Computed values

At the PBEsol level, trigonal Rh₃Si₂ (#164) ((101̄0) in-plane biaxial strain of +3%, no out-of-plane cell relaxation) shows a mean NN distance of 2.413 Å, a distance from rhodium to the closest atom in its first coordination shell of 2.385 Å and a maximum first-shell Rh–neighbour separation r_max of 2.964 Å. At the PBE level, orthorhombic YZr₂Ni₃Al₃ (#44) ((001) in-plane biaxial strain of -2.4%) shows a lattice parameter a of 6.960 Å, a lattice parameter b of 11.80 Å, a unit cell dimension c of 7.145 Å, a theoretical density of 5.982 g/cm³, a mean NN distance of 2.570 Å and a distance from nickel to the closest atom in its first coordination shell of 2.412 Å. According to PW91, rhombohedral MgCdSn₂O₆ (#146) (remark: doubtful: it includes the strain energy of another functional's geometry) has a formation energy per atom of -1.78 eV per atom. According to r2SCAN, monoclinic W₃Ge₂Si₄ (#8) ((001) in-plane biaxial strain of +2.25%, no out-of-plane cell relaxation) has a DOS within ~0.2 eV of E_F of 0.120 states/eV per atom and a mean in-plane normal stress in the tension-positive convention of 11.15 GPa. According to SevenNet-0 (machine-learned potential), fergusonite yttrium orthoniobate (+1.5% [001] uniaxial strain) has an E_strained − E_unstrained of 1.375 meV/atom and a tension-positive uniaxial stress of 2.109 GPa. At the PBE+D3(BJ) level, monoclinic Nb₂WMoS₈ (#8) (remark: doubtful) shows a DOS within ~0.4 eV of E_F of 0.430 states/eV per atom. According to LDA, monoclinic Au₂Ni₃Sn₂ (#8) has a volume of 15.7 Å³ per atom. At the PBE+U level, K3Ag2MnF9 (P4/mmm) shows a total magnetic moment per atom of 0.31 μ_B/atom. At the HSE06@PBE level, trigonal BeZnS₂ (#156) shows a calculated E_g of 4.24 eV. At the r2SCAN level, orthorhombic BaSrHfSnO₆ (#47) (+0.8% [010] uniaxial strain) shows a maximum first-shell O–neighbour separation r_max of 2.071 Å and an average lateral strain of -0.197 %. At the PBEsol level, tetragonal Sn₄SeTe₃ (#123) shows a volume of 29.9 Å³ per atom. According to PBE0, rhombohedral LuAlO₃ (lutetium orthoaluminate) (#167) (cell parameters taken from ScAlO₃) has a calculated smallest direct gap of 8.143 eV. According to PW91, hexagonal trisodium bismuthide (#194) has a volume of 31.8 Å³ per atom. According to LDA, TiVGe2Si2 (F222) (+3.38% shear strain between [001] and [100]) has a DOS within ~0.2 eV of E_F of 0.356 states/eV per atom. At the LDA level, wurtzite AlP (P63mc) shows a hole effective mass (harmonic mean over directions) of 0.439 mₑ. At the PBE+U level, La8CoNi3O17 (C2) shows a total magnetic moment per atom of 0.17 μ_B/atom. According to PBEsol, cubic MgLu (#221) has a DOS within ~0.2 eV of E_F of 1.119 states/eV per atom and a ⟨v_F⟩ of 3.660 10⁵ m/s. At the PBE level, α-hafnium metal shows a theoretical density of 13.20 g/cm³, a mean NN distance of 3.133 Å, a lattice parameter a of 3.201 Å, a unit cell dimension c of 5.060 Å and a ⟨d⟩ from the Hf site to its 12 NNs of 3.167 Å. Experimentally, it has a density of 13.09 g/cm³ (at STP) and a = 3.195, c = 5.055 Å (hcp). At the PET-MAD-S 1.6 (machine-learned potential) level, trigonal YIn₂N₃ (#164) (cell parameters taken from YSc₂N₃) shows a Voigt–Reuss–Hill shear modulus of 119.1 GPa, a Young's modulus (Voigt–Reuss–Hill average) of 305.8 GPa, an elastic stiffness coefficient c11 of 416.7 GPa, an elastic stiffness coefficient c12 of 162.2 GPa, an elastic stiffness coefficient c13 of 140.5 GPa and an elastic stiffness coefficient c33 of 403.4 GPa. At the HSE06@PBE level, rhombohedral MgCdTe₂ (#160) shows a calculated E_g of 1.93 eV. According to r2SCAN, monoclinic Al₂TaPO₈ (#3) has a volume of 9.0 Å³ per atom. According to PBE, Ag2InTaO5 (P4mm) has a theoretical density of 7.280 g/cm³, a mean NN distance of 2.112 Å, a lattice parameter a of 4.002 Å, a unit cell dimension c of 8.426 Å and a ⟨d⟩ from the Ta site to its 5 NNs of 1.989 Å. At the PBEsol level, orthorhombic Al₃PAs₂ (#44) (-0.5% [010] uniaxial strain) shows a lattice parameter a of 3.968 Å, a lattice parameter b of 11.84 Å, a unit cell dimension c of 5.622 Å, a theoretical density of 3.292 g/cm³, a mean NN distance of 2.399 Å and a distance from phosphorus to the closest atom in its first coordination shell of 2.369 Å. At the PBE level, rhombohedral AlInO₃ (#161) (at a pressure of 15 GPa) shows a volume of 9.7 Å³ per atom. At the PBEsol level, cubic CsKTe (#216) shows an incompressibility of 12 GPa. According to HSE06@PBE, orthorhombic Ga₂AlN₃ (#71) (-1% [001] uniaxial strain) has a calculated smallest direct gap of 2.804 eV. Experimentally, Ga2AlN3 (alloy, P63mc) has a band gap of 4.09 eV (film, photoluminescence peak). According to MACE-MPA-0 (machine-learned potential), WVSn2S8 (C2/m) has an incompressibility of 38 GPa. According to PBE, rhombohedral Ga₃AlO₆ (#146) (cell parameters taken from In₃AlO₆) has a mean NN distance of 2.026 Å and a ⟨d⟩ from the Ga site to its 6 NNs of 2.127 Å. At the r2SCAN level, B1 zinc monoxide shows a calculated E_g of 1.56 eV. When ZnO (P63mc) is measured, the band gap is 3.44 eV (0 K, direct). According to PBEsol, monoclinic MgCo₃O₄ (#10) (-2.4% [010] uniaxial strain) has a calculated E_g of 0.00 eV. According to HSE06@PBE, InGaAl2N4 (Pm) (+0.75% uniaxial strain along [100]) has a calculated E_g of 2.80 eV. At the PBE level, cubic Pt (platinum) (#225) shows an incompressibility of 250 GPa. In experiments on it, the bulk modulus is 278.3 GPa (298 K, isothermal).